DFT results

When Ti$_{5}$Fe$_{3}$NiSb$_{4}$ (R3m) is calculated with DFT (PBE), the net moment is 0.15 μB/atom.
When a sheet of WReS4 (+2% uniaxial strain along a shortest lattice vector) is calculated with r2SCAN meta-GGA, the lattice constant a is 3.302 Å, the lattice constant b is 5.479 Å, the mean distance to the nearest neighbour is 2.389 Å, the height between the outermost atoms is 3.105 Å, the shortest distance from Re to its first shell of neighbours is 2.370 Å and the longest distance from Re to its first shell of neighbours is 2.405 Å.
We ran PET-OMAD-S (machine-learned potential) on an isolated sheet of gallium(II) sulfide (remark: without LO-TO splitting) and found that its top optical phonon is 355 cm-1.
When elpasolite Cs2NaBiF6 (Fm-3m) is calculated with PBE0@PBE, the computed smallest direct gap is 7.356 eV.
When BiTiBaNaO6 (F-43m, No. 216) (uniaxially strained by -1% along [001]) is calculated with DFT (PBEsol), the volume is 13.3 Å³/atom.
When BaSrNb$_{2}$O$_{6}$ (Fm$\bar{3}$m) (in the BaSrTi$_{2}$O$_{6}$ lattice) is calculated with DFT (PBEsol), the density of states within about 0.2 eV of the Fermi level is 0.229 states/eV per atom.
We ran DFT (PBEsol) on silver chromium disulfide (P$\bar{3}$m1) and found that its shear modulus (Hill average) is 16.63 GPa, its Young's modulus (Hill average) is 47.24 GPa, its elastic constant C11 is 145.7 GPa, its elastic constant C12 is 71.04 GPa, its elastic constant C13 is 79.58 GPa and its elastic constant C33 is 137.0 GPa.
In experiments on In3Al2P5 (alloy, P63mc), the band gap is 2.23 eV (nanostructure, 300 K, photoluminescence). When In$_{3}$Al$_{2}$P$_{5}$ (R3m) (uniaxial strain ε = +0.8% along [0001]) is calculated with r2SCAN meta-GGA, the computed smallest direct gap is 1.685 eV.